At the DD-PBE0 level, the barium bismuth aluminum oxide BaBi2Al2O7 (R32, rhombohedral) ((0001) plane strained biaxially by +0.75%) shows a theoretical direct band gap of 5.907 eV.

According to GGA-PBEsol, ordered SrI0.5Br1.5 (P-4m2, tetragonal) (lattice fixed to that of Ba2IBr3) has a theoretical direct band gap of 3.529 eV.

Measurements on LaNbO4 (monoclinic fergusonite, C2/c) find a band gap of 4.35 eV (powder, UV-vis diffuse reflectance). At the HSE level, LaNbO4 (lanthanum orthoniobate) (Cmc2_1, orthorhombic) shows a theoretical direct band gap of 4.797 eV.

At the HSE level, CdHgSeTe (R3m, rhombohedral) ((0001) plane strained biaxially by +3%) shows a theoretical direct band gap of 0.279 eV, an energy difference ΔE with respect to the unstrained lattice of 13.90 meV per atom and a direction-averaged in-plane stress σip (positive for tension) of 2.252 GPa.

At the GW (G0W0@r2SCAN) level, K3GeSe3 (C2/m, monoclinic) ((010) plane strained biaxially by -1.2%) shows a theoretical direct band gap of 3.739 eV.

According to PBE0+SOC, the scandium hafnium oxide Sc2HfO5 (C2/c, monoclinic) (lattice fixed to that of Lu2HfO5) has a theoretical direct band gap of 6.516 eV.

According to HSE, the hafnium lead oxide HfPbO4 (I-4m2, tetragonal) has a theoretical direct band gap of 3.166 eV.

At the HSE level, MgCd2F6 (P-31m) (on the lattice of MgZn2F6) shows a theoretical direct band gap of 6.931 eV.

According to GGA-PBEsol, the rubidium scandium telluride RbScTe2 (R-3m, rhombohedral) (-1% uniaxial strain parallel to [1-100]) has a theoretical direct band gap of 1.206 eV.

At the HSE level, ZnGeS2 (R3m, rhombohedral) (lattice fixed to that of ZnGeSe2) shows a theoretical direct band gap of 2.133 eV.

At the HSE level, RbMg4SbBi2 (P4/mmm, tetragonal) (lattice fixed to that of CsMg4SbBi2) shows a theoretical direct band gap of 1.396 eV.

According to rSCAN, HgZn2SeTe2 (Imm2, orthorhombic) (+1% uniaxial strain parallel to [010]) has a theoretical direct band gap of 0.615 eV.

According to r2SCANh, ordered CdS0.25Se0.75 (Pm, monoclinic) ((001) plane strained biaxially by +1.6%) has a theoretical direct band gap of 1.589 eV.

At the r2SCAN+SOC level, AgPbSeI (R3m, rhombohedral) shows a theoretical direct band gap of 1.365 eV.

According to sX-LDA, Bi4Sb2S3 (P-3m1, trigonal) has a theoretical direct band gap of 0.831 eV and a hole effective mass (harmonic mean over directions) of 0.195 m0.

In experiments on InGaZnO4 (R-3m), the band gap is 3.27 eV (powder, optical gap). At the DD-r2SCANH level, InGaZnO4 (indium gallium zinc oxide) (R3m, rhombohedral) shows a theoretical direct band gap of 3.717 eV.